First-principles data

Formula	Symmetry	Case	Method	Remark	Result	experiment
RuNiGe2	P21	-	r2SCAN meta-GGA	-	formation energy from the elements -0.23 eV per atom	-
fcc iridium(111) surface	Fm-3m	6.7 Å film	PET-MAD-S 1.6 (machine-learned potential)	-	surface energy per unit area 2.46 J/m^2	-
IrPtGeSi(110) surface	Pmc21	9.3 Å film	PET-OMAD-S (machine-learned potential)	-	surface energy per unit area 1.44 J/m^2	-
ordered Si0.5Ge0.375Sn0.125	P3m1	As-for-Ge substitution (site 1 of 3), 1 in 12	DFT (PBEsol)	-	substitutional energy 0.43 eV	-
HfGeSi2O8	P21	-	MACE-MPA-0 (machine-learned potential)	-	G_VRH 18.07 GPa; VRH-averaged elastic modulus E 43.19 GPa; maximum zone-centre phonon frequency ω_max of the modelled cell 1101 cm⁻¹; ν (Hill average) 0.195; longitudinal sound speed in the polycrystalline material 3.810 km s⁻¹; polycrystalline transverse sound velocity 2.345 km s⁻¹	-
NaLaW2O8 (sodium lanthanum tungstate)	C2	neutral W vacancy (site 1 of 2), 24-atom cell	r2SCAN meta-GGA	-	total spin moment per cell 2 Bohr magnetons; maximum site-projected spin moment 0.432 Bohr magnetons	-
RuNiAgAl2	I4mm	-	DFT (PBE)	-	theoretical band gap Eg 0.00 eV	-
In5Al2GaP3Sb5	Pm	-	r²SCAN0	doubtful: it includes the strain energy of another functional's geometry	ΔE_mix vs. Pm In5Ga3P3Sb5 and Pm In5Al3P3Sb5 0.001 meV/atom	-
rock-salt tin monotelluride	-	neutral Te vacancy, 32-atom cell, Te-rich	DFT (PBE)	doubtful: it includes the strain energy of another functional's geometry	energy of formation 1.66 eV	-
TiSiC2	P3m1	-	DFT (PBE)	-	formation energy from the elements -0.14 eV per atom	-
HfSnS3Se	P3m1	-	PBE+D3(BJ)	-	unit-cell edge length a 3.662 angstrom; lattice constant c 11.70 angstrom	-
InSc2BN4(010) surface	Cm	3.4 Å film	HSEsol	doubtful: the cells may differ in a second way, such as a distortion that only some of them made, so their differences needn't come from the stated change	EA 3.12 eV	-
ZrMoN2	P-6m2	-	DFT (PBE)	doubtful: it includes the strain energy of another functional's geometry	formation energy from the elements -0.96 eV per atom	-
L10 NiFe	P4/mmm	(101) surface, 8.2 Å film	MACE-MPA-0 (machine-learned potential)	-	surface energy per unit area 2.26 J/m^2	-
MgGeO3 (magnesium metagermanate)	C2/m	(100)-oriented surface, 6.2 Å film	revPBE	-	theoretical lowest direct bandgap 3.845 eV	bulk MgGeO3 (Pbca): optical gap = 5.68 eV (polycrystal, 295 K, diffuse reflectance)
CdAs2O6	P-31m	neutral As vacancy, 27-atom cell	DFT (PBEsol)	-	total spin moment per cell 5 Bohr magnetons; maximum site-projected spin moment 0.405 Bohr magnetons	-
TiTaNbC3	I4mm	(110) surface, 8.9 Å film	DFT (PBE)	-	surface energy per unit area 1.47 J/m^2	-
GaSb (gallium antimonide)	-	slab model of the (110) surface, about 9 Å thick	DFT-LDA	-	unit-cell edge length a 4.276 angstrom; b lattice parameter 6.048 angstrom; avg. NN distance rNN 2.613 angstrom; geometric thickness (center to center of the outermost atoms) 7.024 angstrom	-
Pb5SnS4Se2	P1	neutral Pb vacancy (site 4 of 5), 36-atom cell, from the pure elements	r²SCAN+SOC	doubtful: it includes the strain energy of another functional's geometry	energy of formation 1.35 eV	-
D022 NbPd3(100) surface	-	7.8 Å film	r2SCAN meta-GGA	-	electron work function 4.67 eV	-
ordered Cd0.5Zn0.5Te(11-20) surface	R3m	8.9 Å film	PBE+D3	-	EA 3.61 eV	-
YVSi2	Pmc21	-	DFT (PBE)	-	unit-cell edge length a 3.759 angstrom; b lattice parameter 5.382 angstrom; lattice constant c 6.895 angstrom; crystallographic density Dx 4.667 g cm⁻³; avg. NN distance rNN 2.537 angstrom; shortest interatomic distance 2.380 angstrom	-
Mn2Fe5Co	C2/m	-	DFT (PBE)	-	net spin moment 1.84 μB/atom	-
ordered Ge0.25Si0.75O2	Cmmm	neutral O vacancy (site 3 of 3), 24-atom cell, from the pure elements	MACE-MPA-0 (machine-learned potential)	-	energy of formation 5.15 eV	-